Computed values

| Crystal | Space group | System | Functional | Remark | Result | expt. |
|---|---|---|---|---|---|---|
| cubic perovskite SrFeO3 | Pm-3m | +1.5% biaxial strain in the (110) plane | SevenNet-0 (machine-learned potential) | without LO-TO splitting | highest-frequency Γ mode without LO–TO splitting 467 cm⁻¹ | unstrained SrFeO3 (cubic perovskite, Pm-3m): highest zone-centre phonon 559 cm⁻¹ (300 K, far-infrared ellipsometry) |
| vanadium disulfide | P63mc | - | MS-PBEl | not the ground state; doubtful | electronic density of states near the Fermi level (within about 0.2 eV) 0.768 states/eV per atom | - |
| Al3 Mn1 | Pm-3m | at 12 GPa | DFT-HSE06 | - | calculated energy gap 0.0 eV | Al3 Mn1 (phase not stated) at ambient pressure: band gap 0 eV (metallic, no gap) |
| Ag2 B1 Ga1 O4 | I-4 | +1.5% biaxial strain in the (001) plane | MACE-MPA-0+D3(BJ) (machine-learned potential) | - | mean atomic volume 11 A^3/atom | - |
| Bi1 Cu1 O1 Te1 | P4/nmm | -0.75% uniaxial strain along [100] | rev-vdW-DF2 | - | electronic density of states near the Fermi level (within about 0.2 eV) 0.109 states/eV per atom | - |
| La2 P1 | I41/amd | - | DFT-HSE06 | - | formation enthalpy -1.1 eV/atom | - |
| Ir1 La1 Zn1 | P-6m2 | +0.8% uniaxial strain along [1-100] | DFT-PBEsol | - | minimum optical phonon frequency ω_min at the Γ point (imaginary modes negative) 69.59 cm⁻¹ | - |
| Al2 Si4 Ta3 | C2 | - | DFT-r2SCAN | - | formation enthalpy -0.4 eV/atom | - |
| Sn4 Sr1 | I4/mmm | - | rev-vdW-DF2 | - | calculated energy gap 0.0 eV | Sn4 Sr1 (Cmcm): band gap 0 eV (a metal, no gap) |
| Ca2SnTe3 | Immm | +1% uniaxial strain along [010] | PET-OMAD-S (machine-learned potential) | - | energy difference ΔE with respect to the unstrained lattice 0.961 meV/atom; uniaxial stress (tension positive) 0.969 GPa | - |
| β-beryllium oxide | - | +2% biaxial strain in the (110) plane, other dimensions held | DFT-r2SCAN | - | energy difference ΔE with respect to the unstrained lattice 8.835 meV/atom; average in-plane stress (tensile positive) 10.11 GPa | - |
| Ga6P2AsSb3 | P3m1 | +3.6% uniaxial strain along [0001] | r²SCAN+SOC | - | mean atomic volume 25 A^3/atom | - |